Formula	Symmetry	System	Method	Remark	ω_max(Γ) [cm⁻¹]	expt.
KSnP	P63mc	on the lattice of KSnAs	PET-OMAD-S+D3(BJ) (machine-learned potential)	without LO-TO splitting	290	-
RhRu₂Ta	P4/mmm, no. 123	-	PET-OMat-S (machine-learned potential)	without LO-TO splitting	205	-
HfNW	P3m1, no. 156	-	MACE-MPA-0 (machine-learned potential)	without LO-TO splitting	398	-
Bi₂CaMg₂	P3̄m1, no. 164	-	PBEsol	without LO-TO splitting	233	-
TaTiW₂	P4/mmm, no. 123	-	MACE-MPA-0 (machine-learned potential)	without LO-TO splitting	227	-
LiBeP	P4/nmm	-	PBEsol	without LO-TO splitting	627	-
TaWMoP3	P-6	-	PBEsol	without LO-TO splitting	427	-
AsB₃N₄	P4̄3m, no. 215	-	GFN1-xTB (tight binding)	without LO-TO splitting	1017	-
CN₂Ti₂V	P3m1, no. 156	-	PBEsol	without LO-TO splitting	680	-
ZrPtGe	F-43m	-	PET-OMAD-S (machine-learned potential)	without LO-TO splitting	211	-
CdS₂Sn	R3m, no. 160	-	PBEsol	without LO-TO splitting	279	-
KO₂Sc	R3̄m, no. 166	-	PBEsol	without LO-TO splitting	520	-
zinc germanium dinitride (ZnGeN₂)	R3̄m, no. 166	-3.6% equibiaxial strain in (0001)	PBE	without LO-TO splitting	644	unstrained ZnGeN2 (Pna21): highest zone-centre phonon = 785.9 cm⁻¹ (single crystal, polarized micro-Raman)
B32 GaLi	-	-2% equibiaxial strain in (001)	PBE	without LO-TO splitting	354	-
tetragonal AIS	-	-	PET-OMAD-S (machine-learned potential)	without LO-TO splitting	311	-
AuCu3-type ScIn3	Pm-3m	-	PET-OMAD-S (machine-learned potential)	without LO-TO splitting	185	-